| Crystal | measured | Method | Theoretical E<sub>g</sub> [eV] |
|---|---|---|---|
| romarchite (tin monoxide) | band gap = 0.7 eV | rev-vdW-DF2 | 0.21 |